Calculated properties

SrCu2O2 (I41/amd), +2% biaxial strain in the (100) plane; rigid-ion Morse (force field); E(ε) − E(0) 5.789 meV per atom; avg. in-plane stress (+ = tension) 3.191 GPa
PtFeBa2N (P4/mmm, no. 123), at 4 GPa; MACE-MPA-0 (machine-learned potential); V/N 22.1 A^3/atom
HgGeS (Pmn21, no. 31); PET-OMAD-S (machine-learned potential); B_0 23 GPa
Fe2YLaCSi2 (Cm, no. 8), -2.4% uniaxial strain along [010]; HSE06; D(E) averaged from about 0.2 eV below to about 0.2 eV above E_F 0.249 states/eV per atom; E(ε) − E(0) 6.553 meV per atom; stress along the uniaxial loading direction (positive for tension) -5.265 GPa
CoTa4W5 (P4/mmm, no. 123); PET-OMat-S (machine-learned potential); V/N 16.4 A^3/atom
disodium acetylide (NaC) (P-6m2, no. 187); PBEsol; V/N 12.7 A^3/atom [experiment: NaC (I41/acd): volume = 18.29 Å³/atom (diffraction)]
Au2Lu (P6/mmm, no. 191); HSE06; theoretical bandgap 0.00 eV
Al2InSc4N7 (R-3m, no. 166); SevenNet-0+D3(BJ) (machine-learned potential); lowest zone-center optical phonon frequency (negative if imaginary) 79.08 1/cm
Zn5Au (P21/m, no. 11); PET-OMat-S (machine-learned potential); lowest zone-center optical phonon frequency (negative if imaginary) 31.72 1/cm
C5H3Cl2HgI2N (C2/c, no. 15); MN12-SX; theoretical direct band gap 3.433 eV
NiSc5 (C2/m, no. 12), at 8 GPa; r2SCAN; a 10.71 Å; lattice parameter b 3.239 Å; lattice constant c 7.283 Å; crystal density 4.006 g cm⁻³; mean nearest-neighbour distance 2.721 Å; shortest Sc–X distance (X in the first shell) 2.598 Å
Zn3CdO4 (P-4m2, no. 115), -0.75% biaxial strain in the (001) plane; rSCAN; V/N 12.8 A^3/atom